Computed values

orthorhombic Cu$_{6}$Mg$_{5}$Sc (Cmmm); r2SCAN; ε′(633 nm) -18; ε$_{2}$ at 633 nm 16
monoclinic TaAg$_{3}$Ca$_{2}$O$_{6}$ (C2/m); r2SCAN; single-crystal elastic constant C46 -1.9 GPa
Ba2NiReO6 (Fm-3m); r2SCAN+U; heat of formation -2.4 eV atom⁻¹
tetragonal Zn$_{4}$Pt$_{4}$Mg$_{5}$ (I4/m); r2SCAN; G-modulus 27.7 GPa; E-modulus 75.9 GPa; Poisson ratio (ν) 0.37; ρ 8.86 g/cm3; bulk modulus −V(∂P/∂V) 98.4 GPa; universal anisotropy index A^U 0.68
monoclinic C$_{15}$H$_{7}$N$_{3}$S$_{2}$ (P2$_{1}$/m); r2SCAN+rVV10; average QTAIM charge of C 0.15 e; average QTAIM charge of H 0.10 e; average QTAIM charge of N -1.28 e; average QTAIM charge of S 0.45 e
NiCu3 (I4/mmm); r2SCAN (remark: metallic, and in good metals electrons carry most of the heat); Pugh ratio (K/G) 2.70; longitudinal sound velocity v$_{L}$ 5.38 km/s; transverse wave speed c$_{T}$ 2.68 km/s; mean sound speed 3.00 km/s; Debye temperature θ$_{D}$ 401 K; minimum lattice thermal conductivity 1.2 W/m-K
tetragonal Zn$_{2}$Ir$_{2}$FeMnTa$_{2}$ (P$\bar{4}$m2); r2SCAN; R at λ = 450 nm 48 %; R at λ = 550 nm 48 %; R at λ = 633 nm 47 %; R at λ = 650 nm 48 %
monoclinic Sn$_{2}$LiAs$_{3}$ (Cc); r2SCAN+rVV10; minimum lithium–arsenic bond distance d$_{min}$ 2.46 Å; minimum tin–arsenic bond distance d$_{min}$ 2.56 Å
monoclinic Cr$_{2}$Ti$_{2}$C$_{3}$ (C2/m); r2SCAN; single-crystal elastic constant C11 357 GPa; single-crystal elastic constant C12 109 GPa; single-crystal elastic constant C13 136 GPa; single-crystal elastic constant C22 421 GPa; single-crystal elastic constant C23 59.0 GPa; single-crystal elastic constant C33 391 GPa
triclinic C$_{18}$H$_{32}$N$_{8}$O$_{6}$PtS$_{4}$ (P$\bar{1}$); r2SCAN + spin-orbit coupling; valence-band spin splitting Δ$_{v}$ 0.00 meV; linear spin-splitting coefficient for holes 0.00 eV Å; conduction-band spin splitting Δ$_{c}$ 0.00 meV; spin-splitting coefficient α for conduction electrons 0.00 eV Å
Ba2AgSi3 (Fmmm); r2SCAN; volume-normalized absorption cross section of a small nanosphere in water (400–700 nm) 11 μm²/μm³; volume-normalized absorption cross section of a small nanosphere in water (700–1350 nm) 5.8 μm²/μm³
monoclinic WMnLi$_{4}$O$_{6}$ (C2); r2SCAN+U; m(Mn) 4.16 μB
orthorhombic PbCsPO$_{4}$ (Pnma); r2SCAN; single-crystal elastic constant C44 14.2 GPa; single-crystal elastic constant C55 15.8 GPa; single-crystal elastic constant C66 13.4 GPa
triclinic C$_{22}$H$_{30}$N$_{12}$NiO$_{8}$ (P$\bar{1}$); r2SCAN+rVV10 shifted to the HSE06 gap; refractive index n (λ → ∞) 1.70; high-frequency dielectric constant 2.90; index of refraction at 589 nm 1.73; birefringence Δn at long wavelengths 0.203; birefringence value (Δn) at λ = 589 nm 0.216; Abbe number 32
monoclinic ZnRhLa$_{2}$ (P2/m); r2SCAN; heat of formation -0.5 eV atom⁻¹
orthorhombic Sn$_{2}$Pt$_{3}$Ni$_{3}$ (Pmmm), 119Sn Mössbauer spectrum; r2SCAN; Sn Mössbauer isomer shift with respect to CaSnO$_{3}$ or SnO$_{2}$ 1.37 mm/s; QS(Sn) 0.09 mm/s; electric field gradient V$_{zz}$ at Sn 0.94 ×10²¹ V/m²; asymmetry parameter η of the Sn EFG tensor 0.98
SrCaAt4 (P2/m); r2SCAN shifted to the HSE06 gap + spin-orbit coupling; refractive index n$_{a}$ at 589 nm 2.20; refractive index for 589 nm light polarised parallel to the b-axis 2.23; refractive index for 589 nm light polarised parallel to the c-axis 2.23
orthorhombic ThFr$_{2}$F$_{6}$ (Immm); r2SCAN shifted to the HSE06 gap; refractive index n$_{a}$ at 589 nm 1.54; refractive index for 589 nm light polarised parallel to the b-axis 1.54; refractive index for 589 nm light polarised parallel to the c-axis 1.55
monoclinic InCsTe$_{2}$ (C2/c); r2SCAN+rVV10; average volume per atom 43 Å³/atom [observed: volume 42.56 Å³/atom (293 K, diffraction)]
tetragonal ZrHfMg (I4mm); r2SCAN; N(E$_{F}$) with SOC 0.55 per eV per atom; cohesive energy with SOC 4.43 eV atom⁻¹
ScNbP (Pnma); r2SCAN; interband ε$_{2}$ averaged over 800–2500 nm 27
monoclinic Al$_{2}$RbBr$_{8}$ (C2/m); r2SCAN+rVV10; R at λ = 450 nm 6 %; R at λ = 550 nm 6 %; R at λ = 633 nm 23 %; R at λ = 650 nm 25 %
CuV2Te4 (Fd-3m); r2SCAN+rVV10; 3d-projected local density of states at the Fermi level per eV per copper atom 0.19; 3d-projected local density of states at the Fermi level per eV per vanadium atom 0.94; 5s-projected local density of states at the Fermi level per eV per tellurium atom 0.007; 5p-projected local density of states at the Fermi level per eV per tellurium atom 0.34
Mn3Al4 (C2/m); r2SCAN; shortest Mn–Mn bond length 2.65 Å; shortest Al–Al bond length 2.66 Å; minimum manganese–aluminum bond distance d$_{min}$ 2.68 Å